Calculated properties

[PET-OMat-S+D3(BJ) (machine-learned potential)] pyrochlore Cd2Sb2O7, -2% (001) biaxial strain: V/N = 12.4 Å³/atom
[PBE] HfTaO4 [R-3m], -1.5% uniaxial strain along [0001]: V/N = 10.7 Å³/atom
[GFN1-xTB (tight binding)] Si [I-43m]: V/N = 24.2 Å³/atom [experiment: Si (Fd-3m): volume = 20.02 Å³/atom (298 K, diffraction)]
[PBEsol] SnGeSi [P-3m1]: V/N = 25.4 Å³/atom
[PBE] CrWN2 [Pmm2]: V/N = 9.4 Å³/atom
[PBE] In4P3As [R-3m]: V/N = 22.3 Å³/atom
[r²SCAN] NbWTi2O8 [Cm]: V/N = 12.4 Å³/atom
[PBE] Ge2ZrTiO6 [Pmm2]: V/N = 14.0 Å³/atom